First-principles data

defect chalcopyrite mercury gallium selenide by DFT (LDA) -> conduction-band effective mass 0.10 mₑ
tetragonal Cr1 Pt5 [#123] by PBEsol+SOC -> computed electronic band gap 0.00 eV
monoclinic Ge3 O8 Sr2 [#12] by DFT-r2SCAN -> conduction-band effective mass 0.37 mₑ
tetragonal Co1 Cu4 Ni5 [#123] by PET-OMat-S (machine-learned potential) -> K_0 179 GPa
Ru4Ni5 [I4/mmm], on the lattice of Fe4Ni5 by MACE-MPA-0 (machine-learned potential) -> Hill-averaged shear modulus G_H 160.1 GPa, modulus of elasticity (Hill average) 424.1 GPa, stiffness matrix element C11 600.7 GPa, stiffness matrix element C12 245.4 GPa, stiffness matrix element C13 338.7 GPa, stiffness matrix element C33 599.8 GPa
orthorhombic Ag1 Au1 Br6 Rb8 [#71] by DFT-HSE06 -> heat of formation -1.45 eV atom⁻¹
rhombohedral Ir1 K1 Te2 [#166] by DFT (LDA) -> mean atomic volume 26.7 Å³/atom
orthorhombic Cr2 Te1 [#63] by PET-OMat-S (machine-learned potential) (remark: doubtful: it relaxed to a cell whose proportions differ from the given one's by over 8%) -> mean atomic volume 19.8 Å³/atom
K2MgGeS4 [I-42m] by DFT-PBEsol -> Hill-averaged shear modulus G_H 15.72 GPa, modulus of elasticity (Hill average) 39.74 GPa, stiffness matrix element C11 51.26 GPa, stiffness matrix element C12 11.93 GPa, stiffness matrix element C13 10.19 GPa
tetragonal Al1 Co5 [#123] by PET-OMat-S (machine-learned potential) -> mean atomic volume 11.2 Å³/atom
orthorhombic Br10 Cs1 P2 Rb3 [#25], at 1.5 GPa by r2SCAN+D3(BJ) (remark: doubtful) -> conduction-band effective mass 0.54 mₑ
trigonal Ag2 Cs1 Rb1 Te2 [#164] by PET-MAD-S 1.6 (machine-learned potential) -> K_0 26 GPa
CaRu2S5O [Cm], -2% uniaxial strain along [100] by CHGNet 0.3.0 (machine-learned potential) -> mean atomic volume 17.0 Å³/atom
rhombohedral Mo1 N7 Ti5 Zr1 [#160] by DFT (LDA) -> N(E) within ~0.4 eV of E_F 0.429 states/eV per atom
tetragonal Co1 Cu1 Ti4 [#123], +0.5% biaxial strain in the (110) plane by DFT-PBEsol -> strain perpendicular to the (110) plane -0.516 %
triclinic C₆H₁₂Te₂ [#2] by r2SCAN+D3(BJ) -> computed min. direct gap 1.212 eV
Al2IBr [C2/m], on the lattice of Ga2IBr by HSE06+D3(BJ) -> computed min. direct gap 1.382 eV
orthorhombic Br6 C18 [#43], at 3 GPa by r2SCAN+D3(BJ) (remark: without LO-TO splitting) -> highest Γ-point phonon frequency 2236 cm^-1
monoclinic C1 Mo1 Si2 W1 Y2 [#8], -1% uniaxial strain along [001] by DFT-r2SCAN -> mean atomic volume 17.5 Å³/atom
trigonal Hf1 Mg1 N2 [#156], -1.5% biaxial strain in the (11-20) plane by HSE06+BSE -> electron–hole binding energy of the lowest direct excitonic state 0.458 eV, E_X (lowest bright state) 3.921 eV, refractive index at λ = 589 nm from the Bethe–Salpeter equation 2.732
baddeleyite (zirconia), +4.5% shear strain between [010] and [100] by DFT-HSE06 -> computed electronic band gap 5.30 eV [measured: unstrained ZrO2 (P21/c): band gap 5.5 eV]
monoclinic C7 Ta6 Zr1 [#12], +3% biaxial strain in the (001) plane, other dimensions held by DFT-PBEsol -> N(E) within ~0.4 eV of E_F 0.317 states/eV per atom, energy difference ΔE with respect to the unstrained lattice 45.70 meV atom⁻¹, average in-plane stress (tensile positive) 20.44 GPa
monoclinic Nb2 Re2 S7 Te1 [#6] by rVV10 -> Hill-averaged shear modulus G_H 31.83 GPa, modulus of elasticity (Hill average) 79.47 GPa, Poisson's ratio from the Hill-averaged bulk and shear moduli 0.248
rhombohedral Co1 Ge1 Ni1 Si3 [#160] by DFT-HSE06 -> computed electronic band gap 0.00 eV
LiNbO3-type lithium tantalate by DFT-PBEsol -> lowest optical-branch frequency at the BZ center (negative for an imaginary mode) 140.7 cm^-1, orientationally averaged electronic relative permittivity ε_r,∞ 5.187, static refractive index n(0) averaged over directions 2.278, optical anisotropy Δn (n_e − n_o) 0.032 [measured: electronic permittivity 4.527 (single crystal, along c, 300 K, polarized infrared reflectivity), refractive index 2.18 (at 633 nm, zero field), size of the birefringence 0.006 (single crystal, at 589 nm)]
PdIn [Pm-3m] by DFT-PBEsol -> mean atomic volume 17.1 Å³/atom
monoclinic Al6 As6 Ga1 N1 [#8], +1.2% uniaxial strain along [100] by GLLB-SC -> computed min. direct gap 1.198 eV
trigonal Co1 Ge2 Ni3 [#156] by DFT-PBEsol -> N(E) within ~0.4 eV of E_F 0.691 states/eV per atom
monoclinic N4 Nb2 V1 Zr1 [#10], spins alternating (010) planes by DFT-PBEsol (remark: doubtful: differences from other cells or methods may come from unequal k-meshes, smearings or other settings) -> relative energy vs. FM start -8.34 meV per V atom
orthorhombic K1 Np2 Te6 [#71], +2% biaxial strain in the (001) plane by DFT-PBEsol -> unit-cell parameter a 4.288 Å, lattice parameter b 6.124 Å, cell length c 22.54 Å, ρ_calc 7.177 g cm⁻³, average nearest-neighbor distance ⟨d_NN⟩ 3.079 Å, shortest center-to-vertex distance in the Np coordination polyhedron 3.063 Å
Lu2S3 [Pnma], on the lattice of Sb2S3 by HSE06+D3(BJ) -> computed electronic band gap 2.49 eV [measured: unstrained Lu2S3 (R-3c): band gap 3.2 eV]
WNb [Cmme] by AM05 -> N(E) within ~0.2 eV of E_F 0.674 states/eV per atom, mean Fermi speed 5.965 10⁵ m/s